antigorite m = 17 (H62Mg48O147Si34) by DFT (PBE) → average volume per atom 10.4 Å3/atom
caesium silver bismuth bromide (space group Fm-3m) by DFT (r2SCAN) → calculated minimum direct energy gap 2.70 eV [experimental value: Cs2AgBiBr6 (Fm-3m): smallest direct gap 2.5 eV (film, optical absorption)]
B2 HfRh by DFT (r2SCAN) → unit-cell edge length a 3.251 angstrom [experimental value: a = 3.227 Å (experimental value quoted from Pearson's Handbook)]
LaNi (space group Cmcm) by PET-OMat (a learned potential that was trained on PBE), at its own relaxed structure and not DFT's → ΔEf -0.32 eV atom⁻¹ [experimental value: formation enthalpy -49.6 kJ/mol, or -0.257 eV/atom (298 K, high temperature calorimetry)]
Al4B14Ba6O33 (space group P-1) by BEEF-vdW → unit-cell edge length a 7.119 angstrom, cell length b 14.113 angstrom, c-axis lattice parameter 14.927 angstrom, interaxial angle alpha 86.88 degrees, angle β between lattice vectors a and c 88.83 degrees, interaxial angle gamma 83.81 degrees
gamma-indium(II) selenide (space group R3m) by revTPSS (remark: it relaxed far from the starting structure) → ΔEf -0.49 eV atom⁻¹ [experimental value: formation enthalpy -118 kJ/mol (rhombohedral, 298 K)]
indium monoiodide (space group Cmcm), r2SCAN+rVV10 optimized structure by DD-RSH-CAM with spin-orbit coupling → calculated minimum direct energy gap 1.59 eV
AgBiP2S6 (space group P-1) by r2SCANh → average volume per atom 23.1 Å3/atom [experimental value: volume 21.67 Å³/atom (293 K, diffraction)]
rock-salt silver monochloride (space group Fm-3m) by r2SCANh → average volume per atom 21.4 Å3/atom [experimental value: volume 21.33 Å³/atom (diffraction)]
CsCl-type AgLa (space group Pm-3m) by DFT (LDA) → C33 73.0 GPa, C44 24.4 GPa, C66 24.4 GPa [experimental value: C44 20.9 GPa (270 K, elastic constant measurement)]
NaSb (space group P21/c) by PBE0 → unit-cell edge length a 6.803 angstrom, cell length b 6.329 angstrom, c-axis lattice parameter 12.494 angstrom, angle β between lattice vectors a and c 117.63 degrees [experimental value: a = 6.8, b = 6.34, c = 12.48 Å (experimental cell quoted from Crystal Structures 1, on the paper's own axes)]
tungsten tetrachloride oxide (space group I4) by hybrid DFT (HSE06) → calculated minimum direct energy gap 3.11 eV
tetragonal lead(II) titanate (space group P4mm) by r2SCAN0 → calculated minimum direct energy gap 5.05 eV
potassium tetrathioantimonate (space group Cmc21) by PET-MAD, harmonic, on a structure that the potential relaxed and DFT didn't (remark: without LO-TO splitting) → highest Γ-point phonon frequency 373 cm⁻¹ [experimental value: highest zone-centre phonon 390 cm⁻¹ (powder, Raman)]
bismuth selenide iodide (space group Pnma) by r2SCANh → ΔEf -0.49 eV atom⁻¹ [experimental value: formation enthalpy -102.4 kJ/mol, or -0.3538 eV/atom (powder, 298 K, EMF with an ionic-liquid electrolyte)]
manganese(II) niobate (space group Pbcn), structure relaxed with r2SCAN+D4 by hybrid DFT (HSE06) (remark: on the structure from r²SCAN+D4) → electronic dielectric constant 4.98
AgRb2S4V (space group Fddd) by vdW-DF-cx → unit-cell edge length a 5.741 angstrom, cell length b 13.252 angstrom, c-axis lattice parameter 22.973 angstrom [experimental value: a = 5.82, b = 13.359, c = 23.184 Å (diffraction, on the paper's own axes)]
orthorhombic plumbous bromide by DFT (LDA) → calculated band gap Eg 2.95 eV [experimental value: optical gap 3.97 eV (8 K, polarized reflectance)]
strontium dinitrate (space group Pa-3) by revTPSS → unit-cell edge length a 7.847 angstrom [experimental value: a = 7.83 Å (G2_1 type, cubic)]
N3PZn2 (space group Cmc21) by B3LYP → ΔEf -0.39 eV atom⁻¹
half-Heusler LuPtBi (space group F-43m) by LAK → ΔEf -0.97 eV atom⁻¹
OS6Sn2Sr2Zn (space group P-421m) by DFT (r2SCAN) → average volume per atom 25.0 Å3/atom
rock-salt YbS (space group Fm-3m) by rVV10 → average volume per atom 22.0 Å3/atom [experimental value: volume 22.87 Å³/atom (diffraction)]
tetragonal AuBr3Cs perovskite by HSEsol → ΔEf -0.98 eV atom⁻¹